DFT results

C4H6N2S2Sn (Pmmn, no. 59), external pressure of 2 GPa by rVV10 -> average volume per atom 12.3 Å³/atom [observed: C4H6N2S2Sn (Pmmn) at ambient pressure: volume = 13.92 Å³/atom (174 K, diffraction)]
CuZn7O8 (P4/mmm, no. 123), (110)-plane biaxial strain: -1% by r²SCAN -> density of states N(E) averaged over approximately E_F ± 0.4 eV 0.067 states/eV per atom, DOS spin polarization near E_F -80.87 %, largest local magnetic moment (spin contribution) 0.648 Bohr magnetons, energy difference ΔE with respect to the unstrained lattice 1.862 meV/atom, ⟨σ_∥⟩ (tension positive) -3.136 GPa
As2S2Te (R3m, no. 160) by DD-r²SCANH -> calculated band gap E_g 1.05 eV
RhCoFeV (Pmmm, no. 47) by PBEsol (remark: without LO-TO splitting) -> maximum zone-center phonon frequency (no LO-TO splitting) 266 cm-1
BaCaCdSb2 (Cmc21) by r²SCAN -> formation energy -1.07 eV per atom
SnVW2S8 (Imm2, no. 44), (010)-plane biaxial strain: -0.75% by r²SCAN+D3(BJ) -> density of states N(E) averaged over approximately E_F ± 0.4 eV 0.206 states/eV per atom, DOS spin polarization near E_F 33.97 %, largest local magnetic moment (spin contribution) 1.245 Bohr magnetons, energy difference ΔE with respect to the unstrained lattice 1.587 meV/atom, ⟨σ_∥⟩ (tension positive) -1.818 GPa
PtErO2 (R-3m, no. 166) by TM (remark: doubtful) -> density of states N(E) averaged over approximately E_F ± 0.2 eV 0.527 states/eV per atom, mean Fermi speed 3.011 10⁵ m/s, DOS spin polarization near E_F -18.39 %
Hf2STe3 (C2/m), +3% biaxial strain in the (100) plane, other dimensions held by r²SCAN+D3(BJ) (remark: doubtful: the result may have an error that comes from the set-up or the analysis) -> maximum distance from Hf to its first-shell neighbors 2.940 angstrom
NbS (I41md) by PET-MAD-S 1.6 (machine-learned potential) -> average volume per atom 15.7 Å³/atom [observed: NbS (P-6m2): volume = 15.55 Å³/atom (diffraction)]
Hg2Pb2SSe3 (P3m1, no. 156) by HSE06 -> average volume per atom 33.4 Å³/atom
ferberite (FeWO4) (P2/c), +0.75% biaxial strain in the (001) plane by r²SCAN -> magnetization M 0.67 Bohr magnetons per atom
barium molybdate (I41/a, no. 88), external pressure of 16 GPa by SCAN -> electron effective mass 1.99 m0
ScY4P5 (I4/m, no. 87) by PET-OMat-S (machine-learned potential) -> bulk modulus 84 GPa
Mg2Hg3SeTe4 (Immm) by PET-OMat-S (machine-learned potential) -> average volume per atom 27.3 Å³/atom
Fe2ReSi3 (Cmmm, no. 65), lattice fixed to that of MnFe2Si3 by HSE06 -> magnetization M 0.81 Bohr magnetons per atom
SnPb5S3Te3 (P3m1, no. 156) by PBEsol -> 50th-percentile optical transition energy 1.996 eV